Calculations on Sr2CoRuO6 (space group No. 2) with r²SCAN yield a largest atomic moment of 2.80 μB and a magnetisation of 0.00 T. Calculations on RaAl2Te4 (space group No. 125) with r2SCAN+rVV10 yield a magnetic moment of 0.00 μB per atom. With r²SCAN, we obtain for YScPt2 (space group No. 31) a density of 10.73 g/cm³, an energy above competing phases of 10 meV/atom, a cohesive energy of 6.20 eV/atom and a states at Fermi level of 0.54 per eV per atom. With r²SCAN, we obtain for Y6Fe16Co7 (space group No. 225) a magnetic moment of 1.72 μB per atom. With r2SCAN+U, we obtain for CuNiF6 (space group No. 14) a volume of 10.8 Å³ per atom. With HSE06, we obtain for NaYBe2F8 (space group No. 82) a calculated band gap of 10.20 eV. Calculations on Na4SiS4 (space group P-421c) with r2SCAN+rVV10 yield a volume of 21.6 Å³ per atom. Calculations on LuMgGaO4 (space group No. 160) with r²SCAN yield a magnetic moment of 0.00 μB per atom. Calculations on CuCrF6 (space group No. 163) with r2SCAN+U yield a formation energy of -2.37 eV per atom. Calculations on 2H-BaMnO3 (space group No. 194) with r2SCAN+U yield a density of 5.83 g/cm³. Measurements on BaMnO3 (β, hexagonal, P63/mmc) find a density of 6.07 g/cm³ (pycnometry). With HSE06, we obtain for NaReO4 (space group No. 152) a calculated least direct gap of 6.16 eV. Calculations on Co2Ni4B3 (space group No. 140) with r²SCAN yield a formation energy of -0.24 eV per atom. Calculations on KCuSc2Se4 (space group No. 160) with HSE06 yield a calculated band gap of 1.44 eV. Calculations on Pb2OsBr6 (space group No. 225) with HSE06 yield a calculated band gap of 0.24 eV. With r²SCAN, we obtain for CeThN3 (space group C2/m) a volume of 15.5 Å³ per atom. Calculations on K2Mn2O3 (space group No. 14) with r²SCAN yield a density of 3.60 g/cm³, an energy above competing phases of 24 meV/atom and a cohesive energy of 4.10 eV/atom. Calculations on Ag2ReO4 (space group No. 156) with PBEsol yield a density of 6.01 g/cm³. Calculations on MnHfO3 (space group No. 62) with r²SCAN yield a magnetic moment of 0.00 μB per atom. Calculations on ScFeSi (space group No. 62) with r²SCAN yield a volume of 15.4 Å³ per atom. With HSE06+D3, we obtain for spinel ZnIn2S4 a magnetic moment of 0.00 μB per atom. Calculations on PbLa3Se3 (space group C2) with r2SCAN+rVV10 yield a density of 7.21 g/cm³, an energy above competing phases of 45 meV/atom and a cohesive energy of 5.34 eV/atom. With r²SCAN, we obtain for Mo3S4 (space group No. 55) a volume of 16.0 Å³ per atom. Experiment gives Mo3S4 (R-3) a volume of 18.99 Å³/atom (diffraction). With PBE, we obtain for ScNiP (space group No. 189) a density of 5.30 g/cm³, an energy above competing phases of 41 meV/atom, a cohesive energy of 5.30 eV/atom and a states at Fermi level of 0.37 per eV per atom. With PBE, we obtain for Sm2TiN3 (space group No. 164) a shear modulus of 110 GPa and a Young's modulus of 273 GPa.